PuRuB₄ (Cmmm, orthorhombic), +1% [010] uniaxial strain
functional: PET-OMat-S (machine-learned potential)
remark: not the ground state
volume: 10.3 Å3/atom

Sr₃C (Cmme, orthorhombic), P = 2 GPa
functional: optB88-vdW
volume: 32.6 Å3/atom

NdTeF (P4/nmm, tetragonal)
functional: DFT (PBEsol)
volume: 21.5 Å3/atom

SbS₃ (P-1, triclinic)
functional: r2SCAN+D3(BJ)
volume: 27.1 Å3/atom

MnPtO₃ (R-3, rhombohedral)
functional: r2SCAN meta-GGA
volume: 11.4 Å3/atom

IrRhZnGa (F-43m)
functional: DFT (PBEsol)
volume: 13.4 Å3/atom

BeCdZnSe₃ (Imm2, orthorhombic), -3.6% [010] uniaxial strain
functional: HSE06 hybrid DFT
volume: 22.3 Å3/atom

Sr₂FeWO₆ (Fm-3m, cubic), magnetic ordering: ferromagnetic
functional: LDA+U
remark: doubtful
volume: 11.9 Å3/atom
expt.: Sr2FeWO6 (P21/c): volume = 12.57 Å³/atom (diffraction)

Hf2ZrVMn2Si4 (Cm)
functional: PET-OMAD-S (machine-learned potential)
volume: 15.0 Å3/atom

CaFeIrGe₂ (C2, monoclinic)
functional: DFT (PBEsol)
remark: doubtful: it relaxed to a cell whose proportions differ from the given one's by over 8%
volume: 16.8 Å3/atom

TiFe₅B₂ (Immm, orthorhombic)
functional: r2SCAN meta-GGA
remark: doubtful
volume: 10.7 Å3/atom

C14H12Cl6Si2 (P-1), +0.5% biaxial strain in the (001) plane
functional: HSE06+D3
volume: 13.7 Å3/atom
expt.: unstrained C14H12Cl6Si2 (P-1): volume = 13.78 Å³/atom (293 K, diffraction)

SnTe₃ (P4/nmm, tetragonal)
functional: r2SCAN meta-GGA
volume: 32.2 Å3/atom

Bi₂O₂Se (I4/mmm, tetragonal), +0.75% [100] uniaxial strain
functional: r2SCAN0
volume: 18.3 Å3/atom
expt.: unstrained Bi2O2Se (I4/mmm): volume = 18.49 Å³/atom (diffraction)

C2H6Se6 (P21/c), -0.5% uniaxial strain along [010]
functional: HSE06+D3
volume: 20.6 Å3/atom

Co₃Cu (Pmmn, orthorhombic)
functional: EAM (force field)
volume: 11.3 Å3/atom

GaAl₄B₃P₈ (Cm, monoclinic)
functional: r2SCAN meta-GGA
volume: 17.0 Å3/atom

C3H5AuIN (P21/m)
functional: rVV10
volume: 14.5 Å3/atom

Ta₇Cr₆ (R-3m, rhombohedral)
functional: r2SCAN meta-GGA
volume: 15.1 Å3/atom

Zn3Cd5S8 (Pm)
functional: HSE06 hybrid DFT
volume: 23.3 Å3/atom

Ru₂Al₃Ga (C2, monoclinic)
functional: DFT (PBEsol)
volume: 13.8 Å3/atom

ScNbZr₆ (P-6m2, hexagonal)
functional: BEEF-vdW
volume: 22.8 Å3/atom

RhNiCuAl₂ (P3m1, trigonal), P = 3 GPa
functional: BEEF-vdW
volume: 14.2 Å3/atom

Sn₂Ge₂SeSTe₂ (Pm, monoclinic)
functional: HSE06 hybrid DFT
volume: 27.2 Å3/atom